Simulation summary

Task: estimate the LDA result for Pb2SSe (R-3m) (at 0.5 GPa).
Answer: V/N 25.5 Å³/atom

Q: What does SCAN give for Ru2N (R-3m)?
A: The N(E) within ~0.2 eV of EF is 1.000 states/eV per atom and the mean Fermi velocity ⟨vF⟩ is 4.616 10⁵ m/s.

Q: What does LDA give for ZrSSe (R3m, no. 160)?
A: The mean Fermi velocity ⟨vF⟩ is 1.912 10⁵ m/s.

Q: What does HSE06@PBE give for a 2D sheet of MgI2 (uniaxial strain εyy = +0.8%, y in-plane and ⊥ shortest lattice vector)?
A: The computed energy gap is 4.58 eV.

Q: What does PBE give for Zn4SnGeSi2N8 (P1)?
A: The electron effective mass m* is 0.22 m_0.

Q: What does PBE give for IrMo (R-3m, no. 166)?
A: The N(E) within ~0.2 eV of EF is 0.823 states/eV per atom and the mean Fermi velocity ⟨vF⟩ is 6.165 10⁵ m/s.

Q: What does PBE+D3(BJ) give for AgRu3 (Pm-3m)?
A: The heat of formation is 0.61 eV/atom.

Measurements on GaAs (F-43m) find a highest zone-centre phonon of 269 cm⁻¹ (far-infrared ellipsometry).
Task: estimate the PBE result for zinc blende GaAs (F-43m, no. 216) (remark: without LO-TO splitting).
Answer: ω_max(Γ) 252 1/cm